First-principles data

We ran PBE on Sr2ZrVO6 (P4/mmm) (+1.5% biaxial strain in the (001) plane) and found that its volume is 13 Å³ per atom.
We ran PBE on In2GaAlN4 (P3m1, #156) and found that its volume is 14 Å³ per atom.
When Mo2N (I41/amd) is calculated with PBEsol, the volume is 12 Å³ per atom. In the lab, it shows a volume of 11.76 Å³/atom (diffraction).
When Hf2ZrTiO8 (Cm, #8) (at 2 GPa) is calculated with PET-OMat-S (machine-learned potential), the volume is 14 Å³ per atom.
When Li6Cl5I (Cmmm, #65) is calculated with PBEsol, the volume is 18 Å³ per atom.
When MnFeGe (P6_3/mmc, #194) is calculated with PBEsol, the volume is 12 Å³ per atom.
When lithium iron phosphate (LiFePO4) (I-4, #82) is calculated with PET-OMat-S (machine-learned potential), the volume is 13 Å³ per atom. When LiFePO4 (Pnma) is measured, the volume is 10.40 Å³/atom (293 K, diffraction).
We ran r²SCAN on SrBaZr2O6 (P4/mmm, #123) and found that its volume is 15 Å³ per atom.
We ran LDA on alpha-titanium nitride bromide and found that its volume is 17 Å³ per atom. When it is measured, the volume is 18.26 Å³/atom (diffraction).
When B2 ScAl (Pm-3m, #221) (+4.5% biaxial strain in the (111) plane) is calculated with PET-OMAD-S (machine-learned potential), the volume is 20 Å³ per atom.
When SrHfPt2Ga2 (Imm2, #44) (at 0.5 GPa) is calculated with PET-OMAD-S (machine-learned potential), the volume is 20 Å³ per atom.
We ran PBEsol on La2AuO4 (I4/mmm, #139) and found that its volume is 15 Å³ per atom.